Simulation summary

| Crystal | Space group | Method | Result | measured |
|---|---|---|---|---|
| tetragonal WO3 | P4/ncc | PBE | a 5.340 Å; c lattice constant 7.970 Å; calculated density 6.775 g/cm3 | a = 5.288, c = 7.863 Å (diffraction); WO3 (P21/c): density = 7.16 g/cm³ |
| Mn4MgS6 | R-3 | PBEsol | a 5.863 Å; c lattice constant 16.88 Å; calculated density 4.327 g/cm3; mean NN distance 2.359 Å | - |